Q: What does PBE+D3(BJ) give for BiSbS3 (space group Cm, No. 8)?
A: The volume is 24 Å3/atom.

Q: What does SCAN give for GaAlP2 (space group P-4m2, No. 115)?
A: The volume is 20 Å3/atom.

Q: What does DFT-LDA give for Ti2Cu12AlNi (space group Fmm2)?
A: The volume is 12 Å3/atom.

Experiment gives CuSbS2 (Pnma) a volume of 20.69 Å³/atom (diffraction).
Q: What does r2SCAN meta-GGA give for CuSbS2 (space group Pnma, No. 62)?
A: The volume is 21 Å3/atom.